Task: estimate the r2SCAN result for tetragonal Cs₂LuInI₆ (space group P4/mmm, tetragonal).
Answer: volume per atom 49.3 Å³/atom

Task: estimate the MS2 result for trigonal TiRuIr₂Si₅ (space group P3m1, trigonal).
Answer: density of electronic states g(E) within roughly 0.2 eV on either side of the Fermi level 0.467 states/eV per atom

Q: What does HSE06+D3(BJ) give for monoclinic Ta₄SeS₁₁ (space group Pm, monoclinic) (-2% biaxial strain in the (010) plane)?
A: The calculated energy gap is 0.55 eV.

Task: estimate the PBEsol result for tetragonal ZrPt₆Ag (space group P4/mmm, tetragonal) (+1.2% biaxial strain in the (001) plane).
Answer: volume per atom 15.8 Å³/atom

Task: estimate the MACE-MPA-0 (machine-learned potential) result for tetragonal In₄GeTe₃ (space group I4/mmm, tetragonal).
Answer: bulk modulus 39 GPa

Task: estimate the HSE06 result for rhombohedral Nb₃Mo₃PbGe (space group R3, rhombohedral) (+2% uniaxial strain along [0001]).
Answer: calculated energy gap 0.00 eV

Task: estimate the v2-sregTM result for trigonal Nb₂Sn₂S₇Se (space group P3m1, trigonal) (at 1 GPa).
Answer: density of electronic states g(E) within roughly 0.4 eV on either side of the Fermi level 0.351 states/eV per atom

Task: estimate the r2SCAN result for cubic RhPtNiGa (space group F4̄3m, cubic) (+0.75% biaxial strain in the (110) plane).
Answer: total magnetic moment per atom 0.31 μ_B/atom

Task: estimate the PBEsol result for rhombohedral Sn₇S₆Se (space group R3̄, rhombohedral) (+0.75% biaxial strain in the (11-20) plane).
Answer: energy difference ΔE with respect to the unstrained lattice 0.776 meV per atom and avg. in-plane stress (+ = tension) 0.718 GPa

Q: What does PBEsol give for triclinic CuWO₄ (+2.4% biaxial strain in the (001) plane, other dimensions held)?
A: The calculated energy gap is 0.00 eV.
Measurements on unstrained CuWO4 (P-1) find a band gap of 2.3 eV.

Task: estimate the MACE-MPA-0 (machine-learned potential) result for tetragonal Nb₃Si₂ (space group P4/mbm, tetragonal) (at 5 GPa).
Answer: volume per atom 15.4 Å³/atom

Task: estimate the PBEsol result for SiC (space group P3m1) (-1% uniaxial strain along [1-100]).
Answer: volume per atom 10.3 Å³/atom
When unstrained SiC (R3m) is measured, the volume is 10.34 Å³/atom (diffraction).

Q: What does PET-OMAD-S (machine-learned potential) give for hexagonal LaHgGa (space group P6₃/mmc, hexagonal)?
A: The E_form is -0.61 eV per atom.

Task: estimate the vdW-DF-cx result for cubic ScMn₂ (space group Fd3̄m, cubic).
Answer: E_form -0.17 eV per atom

Q: What does r2SCAN give for tetragonal V₄Mn (space group I4/m, tetragonal)?
A: The ρ is 6.837 g/cc, the ⟨dNN⟩ is 2.486 Å, the unit-cell edge length a is 6.593 Å, the unit cell dimension c is 2.892 Å and the mean bond length between the V site and its 14 nearest neighbours is 2.710 Å.

Task: estimate the PBEsol result for tetragonal Cd₂GeSe₄ (space group I4̄, tetragonal).
Answer: volume per atom 25.9 Å³/atom

Task: estimate the PBEsol result for monoclinic Ba₂RuCoO₆ (space group C2/m, monoclinic) (on the lattice of Sr2RuCoO6).
Answer: total magnetic moment per atom 0.36 μ_B/atom

Q: What does LDA give for tetragonal Y₂HfIr₃ (space group P4/mmm, tetragonal)?
A: The density of electronic states g(E) within roughly 0.2 eV on either side of the Fermi level is 0.439 states/eV per atom.

Task: estimate the PBEsol result for Mg3Ga2O6 (space group R3m).
Answer: modulus of rigidity (Hill average) 47.40 GPa, E_VRH 128.7 GPa, C11 220.8 GPa, C12 145.9 GPa and C13 94.65 GPa

Task: estimate the HSE06 result for tetragonal Nb₄Mn₂Ir₄NiPtAl₄ (space group I4̄2m, tetragonal) (remark: doubtful: it includes the strain energy of another functional's geometry).
Answer: E_form -0.49 eV per atom

Task: estimate the r2SCAN result for tetragonal Sr₂RhCoSi₂ (space group P4̄m2, tetragonal) (+3.6% biaxial strain in the (001) plane, other dimensions held).
Answer: ⟨dNN⟩ 2.667 Å, shortest Sr–X distance (X in the first shell) 3.286 Å and longest Sr–neighbour distance in the first coordination sphere 3.358 Å

Q: What does HSE06 give for HfRh5 (space group Cmmm)?
A: The calculated energy gap is 0.00 eV.

Task: estimate the PET-MAD-S 1.6 (machine-learned potential) result for rhombohedral SrMg₂Au₂Pb₂ (space group R3̄m, rhombohedral).
Answer: frequency of the lowest Γ-point optical mode (negative values denote imaginary frequencies) 28.19 cm-1

Task: estimate the TM result for monoclinic HfSnSe₄ (space group C2/m, monoclinic) (on the lattice of HfSnS4) (remark: doubtful).
Answer: density of electronic states g(E) within roughly 0.2 eV on either side of the Fermi level 0.207 states/eV per atom

Task: estimate the PBEsol+D3(BJ) result for monoclinic C₆N₆O₃ (space group P2₁, monoclinic).
Answer: calculated energy gap 2.73 eV

Task: estimate the MACE-MPA-0 (machine-learned potential) result for orthorhombic B₅Al₃PSb₇ (space group Pmm2, orthorhombic) (-0.8% uniaxial strain along [100]).
Answer: energy difference ΔE with respect to the unstrained lattice 0.385 meV per atom and longitudinal stress in uniaxial tension (+) or compression (−) -0.735 GPa

Task: estimate the PBEsol result for cubic Rb₂AgBiBr₆ (space group Fm3̄m, cubic) (+1% uniaxial strain along [111]).
Answer: energy difference ΔE with respect to the unstrained lattice 0.164 meV per atom and longitudinal stress in uniaxial tension (+) or compression (−) 0.166 GPa

Task: estimate the rMS-RPBEl result for monoclinic TaNb₂Ni₂Al₇ (space group Cm, monoclinic).
Answer: density of electronic states g(E) within roughly 0.4 eV on either side of the Fermi level 0.596 states/eV per atom

Task: estimate the r2SCAN+D3(BJ) result for tetragonal O (space group P4₂/mnm, tetragonal) (at 4 GPa).
Answer: unit-cell edge length a 4.082 Å, unit cell dimension c 3.081 Å and ρ 2.070 g/cc
In the lab, O2 (solid, Pm-3n) at ambient pressure shows a density of 1370 kg/m³ (54.36 K, at the triple point).

Task: estimate the PBEsol result for tetragonal Hf₂Mn (space group I4/mmm, tetragonal).
Answer: E_form -0.05 eV per atom

Q: What does MACE-MPA-0 (machine-learned potential) give for orthorhombic HfZrNi₈As₄ (space group Cmmm, orthorhombic) (+2% biaxial strain in the (100) plane)?
A: The energy difference ΔE with respect to the unstrained lattice is 8.324 meV per atom and the avg. in-plane stress (+ = tension) is 4.802 GPa.

Q: What does M06-SX give for triclinic SrAg₂GeS₃Se (space group P1, triclinic)?
A: The calculated energy gap is 1.48 eV.